Computed values

trigonal magnesium arsenide by PBEsol+D3(BJ) => E_f -0.61 eV per atom; vs experimental value: Mg3As2 (phase not stated): formation enthalpy = -88.8 kcal/mol (298 K)
Ti4PtSi3 (space group Pm) by PBEsol (remark: doubtful: it includes the strain energy of another functional's geometry) => E_f -0.77 eV per atom
TiTaVN3 (space group Imm2, orthorhombic) by LAK => E_f -1.30 eV per atom
Ca2InTaO6 (space group I4/m, tetragonal) by MACE-MPA-0 (machine-learned potential) => E_f -2.80 eV per atom
ordered CdSe0.5Te0.5 (space group R-3m, rhombohedral) by PBEsol => E_f -0.35 eV per atom
Ti2HfCN2 (space group I4/mmm) by PBE (remark: doubtful: it includes the strain energy of another functional's geometry) => E_f -1.40 eV per atom
A15 V3Al by PBEsol => E_f -0.13 eV per atom
Ag4CrSnO6 (space group P6322) by PBE+U => E_f -1.21 eV per atom
Pb2ScTaO6 (space group P4/mmm) by vdW-DF-C09 (remark: doubtful: it includes the strain energy of another functional's geometry) => E_f -2.59 eV per atom
Zr2Ni2In (space group P4/mbm, tetragonal) by WC (remark: doubtful: it includes the strain energy of another functional's geometry) => E_f -0.56 eV per atom
Mn3SnP (space group R-3m) by r2SCAN (remark: doubtful: it includes the strain energy of another functional's geometry) => E_f -0.10 eV per atom
ordered GeS0.5Se0.5 (space group Pmn21, orthorhombic) by rev-vdW-DF2 => E_f -0.31 eV per atom
Hf3SnO8 (space group P4/mmm, tetragonal) by PBE => E_f -2.86 eV per atom
K4HBr3 (space group P4/mmm, tetragonal) by PBE+D3 => E_f -1.53 eV per atom
CuRu3 (space group R-3m, rhombohedral) by rSCAN (remark: doubtful: it includes the strain energy of another functional's geometry) => E_f 0.19 eV per atom
ordered Al0.2Sc0.4In0.4N (space group R3m, rhombohedral) by revPBE (remark: doubtful: it includes the strain energy of another functional's geometry) => E_f -0.83 eV per atom
ordered Ta0.25Nb0.75O2 (space group P2/m, monoclinic) by SCAN (remark: doubtful: it includes the strain energy of another functional's geometry) => E_f -2.82 eV per atom
MoSnTe4 (space group P3m1) by r2SCAN (remark: doubtful: it includes the strain energy of another functional's geometry) => E_f -0.01 eV per atom
ordered Ca0.5Ba0.5ZrO3 (space group P4/mmm, tetragonal) by PBE => E_f -3.20 eV per atom
B20 NiSi (space group P213) by LDA (remark: doubtful: it includes the strain energy of another functional's geometry) => E_f -0.49 eV per atom; vs experimental value: NiSi (Pnma): formation enthalpy = -0.447 eV/atom
Ti2Cl3I3 (space group Pm) by PBE+D3(BJ) => E_f -1.40 eV per atom
ordered In0.25Ga0.75Te (space group P3m1, trigonal) by PBEsol (remark: doubtful: it includes the strain energy of another functional's geometry) => E_f -0.29 eV per atom
WMn (space group Cmmm, orthorhombic) by PBEsol => E_f 0.12 eV per atom
Cs2AgBiCl6 (cesium silver bismuth chloride) (space group P4/mmm, tetragonal) by revPBE+D3(BJ) (remark: doubtful: it includes the strain energy of another functional's geometry) => E_f -1.41 eV per atom